Calculated properties

compound	space group	case	method	remark	result	experiment
rock salt yttrium monosulphide	-	-	RPBE	-	density of electronic states g(E) within roughly 0.2 eV on either side of the Fermi level 0.474 states/eV per atom; mean magnitude of the group velocity on the Fermi surface 8.406 10⁵ m/s; G_Hill 41.01 GPa; isotropic Young's modulus in the Voigt–Reuss–Hill (VRH) scheme 106.4 GPa; elastic tensor component C11 211.7 GPa; elastic tensor component C12 25.46 GPa	shear modulus 48.9 GPa (from the elastic constants, on a single crystal), Young's modulus 125.5 GPa (single crystal, isotropic average of ultrasonic single-crystal elastic constants), C11 250 GPa, C12 20 GPa
MgB	P63/mmc	-	DFT-PBEsol	-	density of electronic states g(E) within roughly 0.2 eV on either side of the Fermi level 0.246 states/eV per atom; mean magnitude of the group velocity on the Fermi surface 10.23 10⁵ m/s	-
RuNi2Ga	Fm-3m	-	PBE+rVV10L	-	density of electronic states g(E) within roughly 0.2 eV on either side of the Fermi level 1.442 states/eV per atom; mean magnitude of the group velocity on the Fermi surface 1.617 10⁵ m/s; spin polarization near the Fermi level -44.73 %; largest single-site spin moment (m_max) 0.743 μB	-
WTiSe3Te	-	sheet	DFT-r2SCAN	-	density of electronic states g(E) within roughly 0.2 eV on either side of the Fermi level 0.435 states/eV per atom	-
TaW	P2/m	-	r2SCAN+SOC	-	density of electronic states g(E) within roughly 0.2 eV on either side of the Fermi level 0.751 states/eV per atom	-
Pt3Pb2TeS	R3m	under biaxial strain of +0.75% in the (0001) plane	DFT-PBEsol	doubtful	density of electronic states g(E) within roughly 0.2 eV on either side of the Fermi level 0.277 states/eV per atom	-
Ni3Cu	I4/mmm	-	DFT-PBEsol	-	density of electronic states g(E) within roughly 0.2 eV on either side of the Fermi level 1.251 states/eV per atom; mean magnitude of the group velocity on the Fermi surface 2.106 10⁵ m/s; spin polarization near the Fermi level -66.90 %; largest single-site spin moment (m_max) 0.518 μB	-
PtNiAl2	Pmn21	-	DFT-PBE	-	density of electronic states g(E) within roughly 0.2 eV on either side of the Fermi level 0.351 states/eV per atom	-
PtIrGeSi	P4mm	same cell size and shape as PtNiGeSi	DFT-PBEsol	-	density of electronic states g(E) within roughly 0.2 eV on either side of the Fermi level 0.366 states/eV per atom; mean magnitude of the group velocity on the Fermi surface 5.466 10⁵ m/s	-
AgAl4	P-6m2	-	DFT-PBEsol	-	density of electronic states g(E) within roughly 0.2 eV on either side of the Fermi level 0.367 states/eV per atom	-
HfMoN2	P-6m2	-	DFT-PBE	-	density of electronic states g(E) within roughly 0.2 eV on either side of the Fermi level 0.607 states/eV per atom; mean magnitude of the group velocity on the Fermi surface 2.821 10⁵ m/s	-
rhodium(IV) oxide (RhO2)	I41/amd	-	DFT-PBE	-	density of electronic states g(E) within roughly 0.2 eV on either side of the Fermi level 0.746 states/eV per atom	-
Ru5Rh	C2/m	-	DFT-r2SCAN	-	density of electronic states g(E) within roughly 0.2 eV on either side of the Fermi level 1.022 states/eV per atom	-
Ta2WS6	Cm	-	DFT (LDA)	-	density of electronic states g(E) within roughly 0.2 eV on either side of the Fermi level 0.543 states/eV per atom	-
NbWMoSi6	Fmm2	under biaxial strain of -2.4% in the (001) plane	revTPSS	-	density of electronic states g(E) within roughly 0.2 eV on either side of the Fermi level 0.271 states/eV per atom	-
Hf4WC5	R-3m	+1.6% [0001] uniaxial strain	DFT-r2SCAN	-	density of electronic states g(E) within roughly 0.2 eV on either side of the Fermi level 0.169 states/eV per atom	-
Fe4Co3Mn	P4/mmm	-	DFT (LDA)	-	density of electronic states g(E) within roughly 0.2 eV on either side of the Fermi level 1.150 states/eV per atom; spin polarization near the Fermi level -20.98 %; largest single-site spin moment (m_max) 2.607 μB	-
HfZrSnSe6	P3m1	on the lattice of HfZrSnS6	optB88-vdW	-	density of electronic states g(E) within roughly 0.2 eV on either side of the Fermi level 0.119 states/eV per atom	-
tantalum monophosphide (TaP)	P-6m2	-	DFT-r2SCAN	-	density of electronic states g(E) within roughly 0.2 eV on either side of the Fermi level 0.144 states/eV per atom	-
CuGeSb2S5	P3m1	+1% biaxial strain in (0001), no Poisson relaxation	LDA (VWN)	-	density of electronic states g(E) within roughly 0.2 eV on either side of the Fermi level 0.470 states/eV per atom	-
W2MoGe3Si3	Cm	+1.5% [001] uniaxial strain	DFT-PBE	-	density of electronic states g(E) within roughly 0.2 eV on either side of the Fermi level 0.154 states/eV per atom; elastic strain energy 3.877 meV atom⁻¹; uniaxial tensile stress (negative in compression) 5.485 GPa	-
NbMoAl4	F222	-	DFT-PBEsol	-	density of electronic states g(E) within roughly 0.2 eV on either side of the Fermi level 0.828 states/eV per atom	-
Pt3Cd3Ga2	Pmm2	+1.6% [001] uniaxial strain	rev-vdW-DF2	-	density of electronic states g(E) within roughly 0.2 eV on either side of the Fermi level 0.334 states/eV per atom	-
titanium monoaluminide (TiAl)	P-6m2	under biaxial strain of -1% in the (0001) plane	DFT-PBE	-	density of electronic states g(E) within roughly 0.2 eV on either side of the Fermi level 1.197 states/eV per atom; mean magnitude of the group velocity on the Fermi surface 3.006 10⁵ m/s; elastic strain energy 1.818 meV atom⁻¹; average in-plane stress (tensile positive) -2.019 GPa	-